With G0W0 with the Wannier-Mott model (from r²SCAN), we obtain for Ba$_{2}$ZnTeO$_{6}$ in Fm$\bar{3}$m, cubic (remark: with the binding by the Wannier-Mott model) a theoretical optical gap E$_{opt}$ from G_0W_0 plus the Bethe-Salpeter equation of 3.07 eV. Measurements on Ba2ZnTeO6 (12-layer polytype, R-3m) find a band gap of 3.52 eV (powder, UV-visible absorption). With G0W0 with the Bethe-Salpeter equation (from r²SCAN), we obtain for α-AgVO$_{3}$ in C2/c, monoclinic (remark: estimated for the indirect exciton, with the direct one at 2.90 eV) a theoretical optical gap E$_{opt}$ from G_0W_0 plus the Bethe-Salpeter equation of 2.68 eV. Calculations on Na$_{4}$ZnPCl$_{3}$ in P6$_{3}$/mmc, hexagonal with G0W0 with the Wannier-Mott model (from r²SCAN) (remark: with the binding by the Wannier-Mott model) yield a theoretical optical gap E$_{opt}$ from G_0W_0 plus the Bethe-Salpeter equation of 3.14 eV. Calculations on Zn$_{14}$As$_{2}$S$_{17}$ in Cm, monoclinic with G0W0 with the Wannier-Mott model (from r²SCAN) (remark: with the binding by the Wannier-Mott model) yield a theoretical optical gap E$_{opt}$ from G_0W_0 plus the Bethe-Salpeter equation of 2.26 eV. Calculations on NaPdPCl$_{6}$ in P$\bar{1}$, triclinic with G0W0 with the Bethe-Salpeter equation (from r²SCAN) yield a theoretical optical gap E$_{opt}$ from G_0W_0 plus the Bethe-Salpeter equation of 2.18 eV, a lowest direct excitonic transition energy from G₀W₀ and the Bethe–Salpeter equation of 2.20 eV and a lowest singlet exciton binding energy based on G0W0 quasiparticle energies of 2.00 eV. Calculations on TlInCl$_{2}$ in P2$_{1}$/m, monoclinic with G0W0 with the Wannier-Mott model (from r²SCAN) (remark: with the Wannier-Mott model standing in for that equation, estimated for the indirect exciton, with the direct one at 2.96 eV) yield a theoretical optical gap E$_{opt}$ from G_0W_0 plus the Bethe-Salpeter equation of 2.83 eV. With G0W0 with the Bethe-Salpeter equation (from r²SCAN), we obtain for LiBiF4 in I41/a (remark: estimated for the indirect exciton, with the direct one at 6.78 eV) a theoretical optical gap E$_{opt}$ from G_0W_0 plus the Bethe-Salpeter equation of 6.53 eV. Calculations on KBa$_{2}$AgO$_{4}$ in P4/mmm, tetragonal with G0W0 with the Bethe-Salpeter equation (from r²SCAN) (remark: estimated for the indirect exciton, with the direct one at 2.37 eV) yield a theoretical optical gap E$_{opt}$ from G_0W_0 plus the Bethe-Salpeter equation of 2.26 eV.